When Zn replacing Al (Zn(Al)) in MgLa₃Al₂ in P4/mmm (1 out of 8) is calculated with HSE06 (remark: doubtful: it includes the strain energy of another functional's geometry), the substitutional energy is 0.12 eV. We ran PBEsol on a (110)-oriented film of Ca₂Pd₂In₃ (around 8 Å in thickness, indices relative to the ordered structure's axes, outermost Ca exchanged for Ba) and found that its mean nearest-neighbour (NN) spacing is 2.776 Å, its thickness excluding van der Waals radii is 7.604 Å and its nearest-neighbor distance between a substituted site and the rest of the film is 3.274 Å. When Ru2CoAl2 in I4/mmm is calculated with LDA, the formation energy from the elements is -0.21 eV per atom. When Mg5YAg6 in P2/m is calculated with r²SCAN, the unit-cell edge length a is 4.797 Å, the length of lattice vector b is 6.718 Å, the lattice constant c is 7.523 Å, the calculated density is 6.183 g/cm3, the mean nearest-neighbour (NN) spacing is 2.851 Å and the angle β between the conventional lattice vectors a and c is 108.2 degrees. We ran TM on the Ru₃CuAl₆ (010) surface in Amm2 (8.7 Å thick layer) and found that its computed energy band gap is 0.00 eV. When Bi replacing Ti (Bi(Ti)) in Ti₃Pt in Pm3̄n (1 out of 24) is calculated with SevenNet-0 (machine-learned potential), the substitutional energy is 1.01 eV. When the NiAgCu₂ (112̄0) surface in R3m (5.3 Å thick layer) is calculated with HISS, the computed energy band gap is 0.00 eV. When GeSeTe in Pmm2 is calculated with LDA, the atomic volume is 26.8 Å3/atom. We ran r²SCAN on Ge replacing Si (Ge(Si)) (13-fold site) in Zr₅Si₄ in P6₃/mcm (1 out of 16) and found that its substitutional energy is -0.09 eV. We ran PBEsol on the neutral Ir vacancy (V(Ir)) in Y₂Ir₃Ga in P6₃/mmc (simulation box of 36 atoms) and found that its N(E) within ~0.4 eV of EF is 0.612 states/eV per atom. When RbLi₂F₃ in I4/mmm is calculated with r²SCAN (remark: doubtful), the direction-averaged hole mass mh (harmonic mean) is 2.304 mₑ. When As replacing P (As(P)) in a sheet of RhPCl₂ (1 out of 9) is calculated with AM05 (remark: doubtful), the CBM depth below vacuum is 4.97 eV. When the alpha-quartz GeO₂ (101̄1) surface in P3₁21 (13.8 Å thick layer) is calculated with PBEsol+D3 (remark: doubtful: it includes the strain energy of another functional's geometry), the surface energy per unit area is 1.40 J/m^2. We ran PBEsol+SOC on O substituting for H (site 1 of 2) in CsMgH3 in R-3m (11.1% O) and found that its M_tot per cell is 0.974 μB, its maximum atom-resolved spin moment is 0.228 μB and its maximum absolute m_orb over all atomic sites is 0.003 μB. When the Ni₆Ga₈Al (101̄1) surface in R3̄ (11.1 Å thick layer) is calculated with TASK, the N(E) within ~0.2 eV of EF is 0.378 states/eV per atom. We ran PBEsol on Y₆P₅As in C2/m and found that its atomic volume is 22.3 Å3/atom. When the (110) surface of TiNb2V in F-43m (9.0 Å film) is calculated with AM05, the N(E) within ~0.2 eV of EF is 1.694 states/eV per atom, the spin polarisation of the electronic states near the Fermi level is -4.72 % and the maximum atom-resolved spin moment is 1.800 μB. We ran LDA on the Pt₂NiCuAl₆ (112̄0) surface in P3m1 (8.3 Å thick layer) and found that its N(E) within ~0.2 eV of EF is 0.347 states/eV per atom. When AgZnPS₄ in I4̄ is calculated with PET-OMat-S+D3(BJ) (machine-learned potential), the atomic volume is 21.5 Å3/atom. Experimentally, AgZnPS4 (Pna21) has a volume of 20.59 Å³/atom (diffraction). When Pb₃STeSe in C2 is calculated with HSE06, the atomic volume is 30.2 Å3/atom. When MgNbCo₂ in Fm3̄m is calculated with r²SCAN, the computed energy band gap is 0.00 eV. When the (11-20) surface of RbK3Na2As2 in P3m1 (5.3 Å film) is calculated with PBEsol, the valence band maximum below the vacuum level is 2.31 eV. When NbV3O10 in Pm is calculated with PET-OMAD-S+D3(BJ) (machine-learned potential), the atomic volume is 12.4 Å3/atom. When a nanosheet of RuTlOCl₄ is calculated with PBEsol, the electron work function is 6.47 eV. We ran PBEsol on a (100)-oriented film of Au₅Cu (~10 Å thick) and found that its computed energy band gap is 0.00 eV. When the neutral Na vacancy (V(Na)) in ordered Cs₀.₅Na₀.₅C in Pbcm (32 atoms per supercell, pure elements as reference) is calculated with r²SCAN, the defect formation enthalpy ΔHf is 3.50 eV. We ran PBEsol on the ZrCoGa (101̄0) surface in P6̄2m (19.8 Å thick layer) and found that its surface energy per unit area is 2.11 J/m^2. When O replacing Se (O(Se)) in tetradymite-type Bi₂Te₂Se in R3̄m (1 out of 7) is calculated with r2SCAN+rVV10 (remark: doubtful: it includes the strain energy of another functional's geometry), the substitutional energy is -0.25 eV. We ran MS-PBEl on Br replacing S (Br(S)) (site 1 of 7) in Mo₂V₂S₇Se in P1 (1 out of 14) and found that its N(E) within ~0.4 eV of EF is 0.412 states/eV per atom. When Sr substituting for U in UIr2Si2 in I4/mmm (1 in 6) is calculated with LDA, the N(E) within ~0.4 eV of EF is 1.370 states/eV per atom, the spin polarisation of the electronic states near the Fermi level is 11.02 %, the M_tot per cell is 2.213 μB and the maximum atom-resolved spin moment is 1.613 μB. We ran PBEsol on SrZn3 in R-3m and found that its atomic volume is 21.9 Å3/atom. When In replacing Al (In(Al)) in Mg₃GaAlN₄ in Cc (1 out of 4) is calculated with SevenNet-0 (machine-learned potential), the substitutional energy is 3.55 eV.